Simulation summary

| compound | symmetry | case | measured | functional | remark | result |
|---|---|---|---|---|---|---|
| yttrium scandium aluminum nitride YScAl$_{2}$N$_{4}$ | C2/m | (001)-plane biaxial strain: +1.5% | - | PET-OMat-S+D3(BJ) (machine-learned potential) | - | atomic volume 11 Å3/atom |
| GaAlAs2 | P3m1 | +1.5% biaxial strain in the (0001) plane, other dimensions held | - | GFN1-xTB (tight binding) | - | strain energy 4.622 meV atom⁻¹; mean in-plane stress σ$_{∥}$ (positive = tensile) 2.062 GPa |
| Mg$_{2}$Zn$_{4}$Se$_{3}$S$_{2}$Te | P1 | - | - | SOGGA | doubtful: it includes the strain energy of another functional's geometry | alloy formation enthalpy from the P3 parent compounds Mg$_{2}$Zn$_{4}$S$_{5}$Te and Mg$_{2}$Zn$_{4}$Se$_{5}$Te 5.838 meV atom⁻¹ |
| MgLiCuSnS$_{4}$ | I-4 | (001)-plane biaxial strain: +3% | - | DFT (LDA) | - | atomic volume 21 Å3/atom |
| Ca4As2ClBr | P2/m | - | - | DFT (r2SCAN) | without LO-TO splitting | maximum zone-center phonon frequency (no LO-TO splitting) 250 cm⁻¹ |
| AgAl4 | R-3m | +2% uniaxial strain along [11-20] | - | EAM (force field) | - | lowest optical phonon frequency at Γ (imaginary shown as negative) 52.32 cm⁻¹ |
| cobalt zinc germanide Co$_{2}$ZnGe$_{2}$ | P-3m1 | - | - | DFT (r2SCAN) | - | atomic volume 13 Å3/atom |
| Na3Li3TePo2 | Imm2 | +2.25% uniaxial strain along [001] | - | DFT (r2SCAN) | - | atomic volume 30 Å3/atom |
| Rb$_{2}$AuBr$_{3}$Cl | Amm2 | - | - | MACE-MPA-0 (machine-learned potential) | - | lowest optical phonon frequency at Γ (imaginary shown as negative) 39.88 cm⁻¹ |
| GeBiTe$_{2}$Se | C2 | (001)-plane biaxial strain: +0.5% | - | r2SCAN+D3(BJ) | without LO-TO splitting | maximum zone-center phonon frequency (no LO-TO splitting) 300 cm⁻¹ |
| hexagonal diamond Si | P63/mmc | +1.5% shear strain between [1-100] and [0001] | unstrained Si (4-layer polytype, P63/mmc): band gap = 1.2 eV (optical transmission) | DFT (r2SCAN) | - | calculated VBM–CBM gap 0.6 eV |
| Hg$_{2}$Zn$_{2}$STe$_{2}$Se | Pm | - | - | DFT (r2SCAN) | - | atomic volume 28 Å3/atom |